Simulation summary

compound & space group & case & functional & remark & result & lab value \\
\hline
Sc₂GeSe₄ & R-3m & - & SOGGA11 & doubtful: it includes the strain energy of another functional's geometry & formation energy -0.59 eV/atom & - \\
Zr₆Al₂GaC₃ & C2/m & (001) biaxial strain, ε = -1% & r²SCAN & - & lowest optical phonon at the zone centre (negative if imaginary) 87.88 cm⁻¹ & - \\
Fe2P-type Pt2Ge & P-62m & - & r²SCAN & - & formation energy -0.36 eV/atom & - \\
CsAgBr2 & P4/mmm & - & LDA & - & volume 33.1 Å³/atom & CsAgBr2 (Cmcm): volume 33.86 Å³/atom (diffraction) \\
C₃Ge₂Si & Imm2 & - & GGA-PBEsol & doubtful: the gap is so narrow that the bands may be inverted & hole mass (harmonic mean over directions) 0.308 m_e & - \\
Ta₂O₅ & Cmmm & shear strain of +1.8% between the [100] and [010] directions & GGA-PBEsol & without LO-TO splitting & highest zone-center phonon 849 cm-1 & - \\
BaPtAu₄ & Cmmm & at p = 4 GPa & HISS & - & density of states within about 0.2 eV of the Fermi level 0.246 states/eV per atom & - \\
Mg₂LiAlSe₄ & Cm & - & MACE-MPA-0 (machine-learned potential) & without LO-TO splitting & highest zone-center phonon 386 cm-1 & - \\
Cs₂PbCl₂At₂ & I4/mmm & +2% [110] uniaxial strain & LDA & - & volume 41.3 Å³/atom & - \\
SrAgPO₄ & I-4 & - & HLE17 & - & electron effective mass 0.62 m_e & - \\
PbSe & P6₃mc & - & r2SCAN+rVV10 & - & volume 31.9 Å³/atom & PbSe (Fm-3m): volume 28.45 Å³/atom (120 K, diffraction) \\
MgAs₂ & I4₁22 & - & GGA-PBEsol & - & calculated band gap 0.72 eV & - \\